Calculated properties

Ge2TiSnO6 (I4mm), external pressure of 6 GPa by PET-MAD-S 1.6 (machine-learned potential) => volume 12.4 Å³ per atom
rock salt tin telluride (Fm-3m) by MACE-MPA-0 (machine-learned potential) => volume 32.7 Å³ per atom; vs experiment: volume 31.45 Å³/atom (diffraction)
Cu2FeTiSe4 (I-42m) by SevenNet-l3i5 (machine-learned potential) => volume 22.4 Å³ per atom
ordered Ga0.5Al0.5Sb (Cm), uniaxially strained by -0.8% along [001] by LDA => volume 28.2 Å³ per atom
CoPt2NiSi4 (Pm), biaxial ε∥ = +1%, (001) plane by PBEsol => volume 13.4 Å³ per atom
Zr2Ge2SO (P4mm) by PBE => volume 16.4 Å³ per atom
InN (F-43m) by PBE+D3(BJ) => volume 15.8 Å³ per atom; vs experiment: InN (P63mc): volume 15.39 Å³/atom (diffraction)
cubic strontium titanate (Pm-3m), uniaxially strained by +1.2% along [110] by rigid-ion Morse (force field) => volume 12.1 Å³ per atom; vs experiment: unstrained SrTiO3 (Pm-3m): volume 11.91 Å³/atom (diffraction)
TaW3S8 (Pmm2) by r2SCAN+D3(BJ) => volume 18.3 Å³ per atom
MgMnNi2Cu2 (Cmc21) by PBE => volume 13.2 Å³ per atom
Y3Ir2Ga2Sb2 (C2/m), +1.5% uniaxial strain along [001] by SevenNet-0 (machine-learned potential) => volume 21.5 Å³ per atom
CuPt-ordered GaP0.5As0.5 by AM05 => volume 21.8 Å³ per atom
ordered Ca0.5Sr0.5SnO3 (Amm2) by MACE-MPA-0 (machine-learned potential) => volume 13.8 Å³ per atom
NaCr4Mn3O12 (Im-3) by PBE+U => volume 10.3 Å³ per atom
silver (Fm-3m) by PBEsol => volume 16.6 Å³ per atom; vs experiment: volume 16.87 Å³/atom (diffraction)
ZnTlGe (P63mc) by PBEsol => volume 24.3 Å³ per atom
Ti2NbN3 (I4/mmm) by PET-OMat-S (machine-learned potential) => volume 10.2 Å³ per atom
MnFe2Al (I4/mmm) by PET-OMat-S (machine-learned potential) => volume 11.5 Å³ per atom
ordered BeTe0.75Se0.25 (P-43m) by PET-OMAD-S (machine-learned potential) => volume 20.8 Å³ per atom
CuFeRh2F12 (P-1) by PBE => volume 12.9 Å³ per atom
Sc3CoC4 (Immm), biaxial ε∥ = +2%, (001) plane by PET-MAD-S 1.6 (machine-learned potential) => volume 11.3 Å³ per atom; vs experiment: unstrained Sc3CoC4 (Immm): volume 11.11 Å³/atom (293 K, diffraction)
In2AlAs2Sb (Imm2), biaxial ε∥ = -2.4%, (010) plane by PBE => volume 28.9 Å³ per atom
PbMgS2 (P-6m2) by rev-vdW-DF2 => volume 29.7 Å³ per atom
NiTi (P4/mmm) by r2SCAN => volume 13.2 Å³ per atom; vs experiment: NiTi (P21/m): volume 13.70 Å³/atom (diffraction)